First-principles data

Mo₂SSe₂Te in P3m1, No. 156 was studied in evGW@r²SCAN, where its calculated direct gap E_g,dir equals 1.190 eV.

K₃P₂RbZn in R3m, No. 160 was studied in DFT (PBEsol), where its calculated direct gap E_g,dir equals 1.008 eV.

P8Se11O in P1 was studied in r²SCANh, where its calculated direct gap E_g,dir equals 2.648 eV.

Li₃O₁₂RbTa₄ in Im3̄, No. 204 was studied in DD-r²SCANH, where its calculated direct gap E_g,dir equals 4.881 eV.

Within HSE06 hybrid DFT, CoYZn₄ in F4̄3m, No. 216 (at 10 GPa) (remark: doubtful: the gap is so narrow that the bands may be crossed or inverted) is found to have a calculated direct gap E_g,dir of 0.620 eV.

CaCl₆SbTl in P312, No. 149 (on the lattice of CsCaSbCl6) was studied in HSE06 hybrid DFT, where its calculated direct gap E_g,dir equals 4.190 eV and its directionally averaged hole effective mass (harmonic mean) equals 2.408 m_e.

wolframite-type MgWO4 in P2/c (+1% biaxial strain in the (001) plane) was studied in GW (G₀W₀@r²SCAN), where its calculated direct gap E_g,dir equals 5.433 eV. When unstrained MgWO4 (wolframite, P2/c) is measured, the band gap is 4.06 eV (direct, optical absorption).

Within HSE06 hybrid DFT, Cs₂I₆Po in Fm3̄m, No. 225 (+4.5% biaxial strain in the (110) plane, other dimensions held) is found to have a calculated direct gap E_g,dir of 2.620 eV.

Cu₂O₂SSb₂Se in P4mm, No. 99 was studied in DFT-LDA, where its calculated direct gap E_g,dir equals 0.569 eV.

Within HSE06 hybrid DFT, AlAsB₃P₃ in Cm, No. 8 is found to have a calculated direct gap E_g,dir of 1.629 eV.

Within B3LYP, LaO₆PtSb in P312, No. 149 (-2.4% biaxial strain in the (10-10) plane, other dimensions held) is found to have a calculated direct gap E_g,dir of 4.734 eV.

Within HSE06 hybrid DFT, Ga₄S₇Sn in Pc, No. 7 is found to have a calculated direct gap E_g,dir of 3.485 eV. In experiments on Ga4S7Sn (Pc), the band gap is 3.1 eV.